Calculated properties

Calculations on TbCuAsO (space group P4/nmm) with HSE06 yield a formation energy of -1.8 eV per atom. With r²SCAN+rVV10, we obtain for MgBeSi$_{2}$P$_{4}$ (space group I$\bar{4}$) a formation energy of -0.4 eV per atom. With r2SCAN, we obtain for Ru$_{5}$PtGa$_{6}$ (space group Immm) a formation energy of -0.4 eV per atom. With r2SCAN, we obtain for NdCr2B6 (space group Immm) a formation energy of -0.5 eV per atom. With r²SCANh, we obtain for Lu$_{7}$InTa$_{8}$O$_{32}$ (space group C2) a formation energy of -3.4 eV per atom. Calculations on HfTa3N6 (space group P21/m) with r2SCAN yield a formation energy of -1.4 eV per atom. With r2SCAN, we obtain for Cu$_{2}$ZnGeTe$_{3}$S (space group Cm) a formation energy of -0.3 eV per atom. When OsSe2 (Pa-3) is measured, the formation enthalpy is -136 kJ/mol (powder, 298 K, torsion effusion decomposition pressures). With r2SCAN, we obtain for osmium diselenide (space group Pnnm) a formation energy of -0.3 eV per atom. With r2SCAN, we obtain for AgAu$_{5}$Si (space group P4/mmm) a formation energy of 0.0 eV per atom. Calculations on TaNiB2 (space group Pnma) with r²SCAN+rVV10 yield a formation energy of -0.7 eV per atom. Calculations on FeCo$_{4}$Al (space group C2/m) with r2SCAN yield a formation energy of -0.2 eV per atom. Calculations on LaPtSn2 (space group Immm) with r²SCAN+rVV10 yield a formation energy of -1.0 eV per atom. Calculations on Zn$_{7}$BeFe$_{4}$(PO$_{4}$)$_{8}$ (space group P1) with r²SCAN+U yield a formation energy of -2.2 eV per atom. Calculations on CuZn$_{35}$O$_{36}$ (space group P3m1) with r2SCAN yield a formation energy of -1.6 eV per atom. With r²SCAN+U, we obtain for Sr$_{16}$Ni$_{15}$IrO$_{48}$ (space group P$\bar{1}$) a formation energy of -1.9 eV per atom. Calculations on CsDyZnSe3 (space group Cmcm) with r²SCAN+rVV10 yield a formation energy of -1.7 eV per atom. With r2SCAN, we obtain for CaCu5-type SrCu$_{5}$ a formation energy of -0.1 eV per atom. Calculations on TiCoPt2 (space group P4/mmm) with r2SCAN yield a formation energy of -0.8 eV per atom. With r²SCAN+rVV10, we obtain for Bi5Ru2O12 (space group C2/m) a formation energy of -1.3 eV per atom. With r²SCAN+rVV10, we obtain for Cs$_{3}$Hg$_{2}$MnCl$_{9}$ (space group R$\bar{3}$m) a formation energy of -1.7 eV per atom. Calculations on Ni$_{2}$CrO$_{2}$(BO$_{3}$) ludwigite with r²SCAN+U yield a formation energy of -2.0 eV per atom. With r2SCAN, we obtain for Sr$_{2}$NbO$_{4}$Cl (space group Pbcm) a formation energy of -3.1 eV per atom. With MS2, we obtain for SmPt4Al6 (space group P-6m2) a formation energy of -1.0 eV per atom. With r²SCAN+rVV10, we obtain for Ag4Hg3Sn2Se9 (space group P1) a formation energy of -0.2 eV per atom.